First-principles data

HSE06@PBE gives Li2Al2SiGe3O12 (P1) ([100] axis strained uniaxially by -0.8%) a theoretical minimum direct energy gap of 5.611 eV.

DFT (PBEsol) gives rubidium graphite (RbC8) (P6/mmm) a bulk modulus of 103 GPa.

PW91 predicts that Sc3Y3AlN7 (scandium yttrium aluminum nitride) (Cm) (remark: doubtful: it includes the strain energy of another functional's geometry) has a formation energy per atom of -1.67 eV per atom.

DFT (PBE) predicts that Pt4GeSi (C2/m) has a formation energy per atom of -0.38 eV per atom.

LAK gives Pb3HfTi2O9 (lead hafnium titanium oxide) (P4mm) (remark: doubtful: it includes the strain energy of another functional's geometry) a formation energy per atom of -2.75 eV per atom.

In experiments on Fe0.5Ni0.5 (alloy, Fm-3m), the ordered moment is 2.54 μB (single crystal, for Fe, 300 K, disordered, neutron scattering). LAK gives the Ni-Fe compound NiFe (Pm-3m) a density of electronic states g(E) within roughly 0.2 eV on either side of the Fermi level of 1.427 states/eV per atom, a near-E_F spin polarization of -79.76 % and a maximum local spin moment of 3.238 Bohr magnetons.

DFT (r2SCAN) gives YGdCuO4 (yttrium gadolinium copper oxide) (Cmcm) (cell parameters taken from LaGdCuO4) a density of electronic states g(E) within roughly 0.4 eV on either side of the Fermi level of 0.110 states/eV per atom, a near-E_F spin polarization of 0.48 % and a maximum local spin moment of 6.862 Bohr magnetons.

PBE+D3(BJ) predicts that Bi8Te9 (bismuth telluride) (R-3m) ((0001) in-plane biaxial strain of +0.75%) has a perpendicular strain ε_⊥ along the (0001) normal of -0.839 %.

MACE-MPA-0 (machine-learned potential) predicts that La2ZnMo3O10 (I-4m2) has a bulk modulus of 103 GPa.

DFT (PBEsol) gives manganese selenide (MnSe) (Cmc2_1) a maximum local spin moment of 3.917 Bohr magnetons.

PBE+D3(BJ) gives Sn3S5Se (P3m1) ((0001) in-plane biaxial strain of -1.5%) a perpendicular strain ε_⊥ along the (0001) normal of 1.294 %.

r2SCAN+D3(BJ) predicts that AsSbSeTe2 (R3m) (remark: doubtful) has a hole effective mass m_h* harmonically averaged over directions of 0.370 m_e.

DFT (PBEsol) predicts that Ag2In2SeTe3 (Amm2) has a configurational energy (C2 ordering taken as zero) of 55.38 meV/atom.

PBE+D3(BJ) predicts that Te3O4 (Pmmm) (at a pressure of 8 GPa) has a maximum distance from Te to its first-shell neighbors of 2.573 Å and a ΔV/V of -12.38 %.

PBE+D3(BJ) gives GeSSe (P3m1) (remark: doubtful) a lowest ω_opt(Γ) (< 0 if imaginary) of 148.0 cm^-1.

DFT (PBEsol) gives Ba2NbTiO6 (P4/mmm) (-2% biaxial strain in the (110) plane) a density of electronic states g(E) within roughly 0.2 eV on either side of the Fermi level of 0.194 states/eV per atom, an elastic strain energy of 12.55 meV/atom and an avg. in-plane stress (+ = tension) of -7.696 GPa.

AM05 gives Nb2CN (P4/nmm) (+4.5% [001] uniaxial strain, lateral dimensions fixed) a theoretical energy band gap of 0.00 eV.

DFT (PBEsol) predicts that BAlAsSb (Pmm2) (remark: without LO-TO splitting) has a top zone-centre optical mode of 556 cm^-1.

As measured, C (Fd-3m) has a smallest direct gap of 7.3 eV (diamond). GW (G0W0@PBE) predicts that C (Fd-3m) has a theoretical minimum direct energy gap of 7.371 eV.

hybrid DFT (HSE06) gives ZnY6SiN8 (Pm) a theoretical minimum direct energy gap of 2.269 eV.

DFT (PBEsol) predicts that alpha-bismuth triborate ([001] axis strained uniaxially by -1.6%) has an average transverse strain of -0.132 %.

When FeTa2O6 (P42/mnm) is measured, the volume is 11.58 Å³/atom (diffraction). DFT (PBEsol) predicts that FeTa2O6 (P42/mnm) (spins alternating (001) planes) has an average volume per atom of 11.5 Å^3/atom.

DFT (PBEsol) predicts that ZrNbN2 (zirconium niobium nitride) (P4/mmm) (+2% [001] uniaxial strain, lateral dimensions fixed) has an average nearest-neighbor distance ⟨d_NN⟩ of 2.231 Å, a smallest first-neighbour distance of zirconium of 2.231 Å and a maximum distance from Zr to its first-shell neighbors of 2.280 Å.

When In0.5Ga0.5N (alloy, wurtzite, P63mc) is measured, the band gap is 1.75 eV (film, 295 K, optical absorption). DFT (PBE) gives InGaN2 (indium gallium nitride) (P3m1) (at a pressure of 4 GPa) a theoretical minimum direct energy gap of 0.324 eV.

HSE06@PBE gives In2AlGaSSe3 (P3m1) a theoretical minimum direct energy gap of 1.317 eV.

DFT (PBE) gives Ta5ZrC3Si3 (Cm) (remark: doubtful: it includes the strain energy of another functional's geometry) a formation energy per atom of -0.46 eV per atom.

Experiment gives Ag2CrO4 (Pnma) a formation enthalpy of -731.5 kJ/mol (298 K, Barin's thermochemical tables). DFT (PBEsol) gives silver chromate (Ag2CrO4) (Cmcm) a formation energy per atom of -1.06 eV per atom.

DFT (LDA) predicts that AlB2-type niobium diboride ([0001] axis strained uniaxially by +2%) has a lowest ω_opt(Γ) (< 0 if imaginary) of 419.0 cm^-1.

DFT (r2SCAN) predicts that Hf3Ti2MoN6 (hafnium titanium molybdenum nitride) (Pm) ((010) in-plane biaxial strain of -2.4%) (remark: doubtful) has an elastic strain energy of 22.18 meV/atom.

DFT (PBE) gives SrZnS2 (strontium zinc sulfide) (R-3m) an electron band mass of 0.19 m_e.

DFT (PBEsol) gives W2MoS6O3 (Cmmm) (at a pressure of 2 GPa) a maximum distance from O to its first-shell neighbors of 1.878 Å and a ΔV/V of -1.987 %.

rev-vdW-DF2 gives SnHf2CGe2 (P3m1) a ρ_calc of 8.199 g/cm^3, an average nearest-neighbor distance ⟨d_NN⟩ of 2.425 Å, a lattice constant a of 3.272 Å, a unit-cell parameter c of 13.82 Å and an average distance from the Hf site to its first coordination shell of 2.521 Å.